Ca4PBiO [I4mm] (+0.5% biaxial strain in the (100) plane) was studied in DFT (PBE), where its computed smallest direct gap equals 1.173 eV.

When MoS2 (R3m) is measured, the C33 is 48.3 GPa (extrapolated to the bulk, at room temperature, by Raman spectroscopy of interlayer modes, on thin flakes of 2 to 13 layers) and the C44 is 16.9 GPa (3-layer polytype, Raman interlayer shear modes). 3R-molybdenum disulphide [R3m, #160] was studied in PBE+D3(BJ), where its elastic constant C33 equals 58.12 GPa, its elastic constant C44 equals 23.47 GPa and its Poisson's ratio (Hill average) equals 0.205.

Within DFT (r2SCAN), BiSbTe₃ [Cm, #8] (remark: doubtful: it includes the strain energy of another functional's geometry) is found to have a formation energy of -0.11 eV/atom.

Hf2ZrTiN4 [Cm] was studied in DFT (PBE), where its volume equals 11.4 Å³/atom.